Calculated properties

formula & symmetry & case & experimental value & theory & remark & result \\
\hline
TiNb$_{3}$Al$_{2}$C$_{2}$ & No. 164 & (0001) in-plane biaxial strain of -2% & - & PBEsol & - & DOS within ~0.4 eV of E$_{F}$ 0.349 states/eV per atom \\
Ge$_{3}$Si$_{3}$N$_{8}$ & No. 146 & (0001) in-plane biaxial strain of -4.5% & - & MACE-MPA-0+D3(BJ) (machine-learned potential) & - & atomic volume 9.9 Å3/atom \\
MgCd$_{4}$Te$_{5}$ & No. 44 & (010) in-plane biaxial strain of +1.2% & - & PBE & - & lattice constant a 4.726 Å; b-axis length 23.08 Å; unit cell dimension c 6.668 Å; mass density 5.077 g/cm^3; average distance from each atom to its closest neighbor 2.855 Å; distance from cadmium to the closest atom in its first coordination shell 2.871 Å \\
CoSbS & No. 198 & ε_[001] = -1.5%, uniaxial & unstrained CoSbS (Pbca): band gap 0.62 eV (single crystal, 10 K, absorption edge in optical conductivity) & GLLB-SC & - & theoretical minimum vertical band gap 0.933 eV \\
SrSbNO2 & I4/mcm & - & - & PBEsol & doubtful & DOS within ~0.4 eV of E$_{F}$ 0.120 states/eV per atom \\
Hf$_{5}$NbN$_{6}$ & No. 12 & - & - & PBEsol & - & atomic volume 11.2 Å3/atom \\
Ti$_{4}$PtSi$_{3}$ & No. 6 & - & - & SevenNet-l3i5 (machine-learned potential) & - & E$_{form}$ -0.82 eV atom⁻¹ \\
Zr$_{4}$SiGe$_{3}$ & No. 25 & - & - & r2SCAN & doubtful: it includes the strain energy of another functional's geometry & E$_{form}$ -0.64 eV atom⁻¹ \\
GaAlP$_{2}$ & No. 156 & - & - & PBE & - & mass density 3.155 g/cm^3; average distance from each atom to its closest neighbor 2.382 Å; lattice constant a 3.884 Å; unit cell dimension c 6.390 Å; mean distance d$_{avg}$ of the 4 nearest atoms from the P site 2.385 Å \\
CoAgSi$_{2}$ & No. 26 & (100) in-plane biaxial strain of -1% & - & MACE-MPA-0 (machine-learned potential) & doubtful: it relaxed to a cell whose proportions differ from the given one's by over 8% & atomic volume 13.9 Å3/atom \\
Sr2LaRuO6 & R-3 & - & - & HSE06@PBE & not the ground state & theoretical band gap 2.26 eV \\
GeBiSbTe4 & R-3m & +2% axial strain in the [1-100] direction & unstrained GeBiSbTe4 (trigonal, R-3m): band gap 0.2 eV & HSE03 & - & theoretical minimum vertical band gap 0.542 eV \\
Ba$_{3}$ZrTi$_{2}$O$_{9}$ & No. 25 & ε_[001] = +1%, uniaxial & - & PET-OMAD-S (machine-learned potential) & - & ΔE vs. the undeformed cell 0.580 meV per atom; tension-positive uniaxial stress 1.353 GPa \\
w-BN & P63mc & - & BN (phase not stated): Young's modulus 83 GPa (ceramic, hot pressed, about 5% porosity); BN (zincblende, F-43m): shear modulus 410 GPa (ceramic, resonance ultrasound spectroscopy with micromechanics correction) & PBE & - & Voigt–Reuss–Hill shear modulus 383.1 GPa; Hill-averaged Young's modulus 856.5 GPa; elastic modulus C$_{11}$ 926.7 GPa; elastic modulus C$_{12}$ 129.3 GPa; elastic modulus C$_{13}$ 58.45 GPa \\
Fe$_{2}$Pt$_{3}$ & No. 166 & - & - & EAM (force field) & - & atomic volume 13.6 Å3/atom \\
CoAgCuPd & No. 156 & - & - & PBEsol & - & net magnetization 0.49 Bohr magnetons per atom \\
MnCoP & No. 189 & - & - & rev-vdW-DF2 & - & DOS within ~0.2 eV of E$_{F}$ 0.592 states/eV per atom; spin polarisation of the electronic states near the Fermi level -33.88 %; max. atomic spin moment m$_{s}$ 2.683 Bohr magnetons \\
PbSrTi$_{2}$O$_{6}$ & No. 225 & - & - & PBE & doubtful & hole effective mass (harmonic mean over directions) 1.435 m_0 \\
AgInAsCl & I212121 & - & - & optB88-vdW & - & E$_{form}$ -0.33 eV atom⁻¹ \\
HfPtS$_{4}$ & No. 10 & (100) in-plane biaxial strain of -1.2% & - & PBE0@PBE & - & theoretical minimum vertical band gap 2.364 eV \\
Ga3As2Sb & I-4m2 & - & - & PBE0 & - & theoretical band gap 1.19 eV \\
2H-WS$_{2}$ & - & under 0.5 GPa & WS2 (2H, P63/mmc) at ambient pressure: band gap 1.35 eV (bulk) & HSE06@PBE & - & theoretical band gap 1.43 eV \\
Al$_{2}$SeS & No. 187 & - & - & r2SCAN+D3(BJ) & doubtful: it includes the strain energy of another functional's geometry & E$_{form}$ -0.93 eV atom⁻¹ \\
ZnAl$_{2}$Se$_{2}$Te$_{2}$ & No. 5 & - & - & PBEsol & - & lattice constant a 8.060 Å; b-axis length 11.21 Å; unit cell dimension c 5.785 Å; mass density 4.699 g/cm^3; average distance from each atom to its closest neighbor 2.487 Å; angle between the a and c axes of the conventional cell 133.9 degrees \\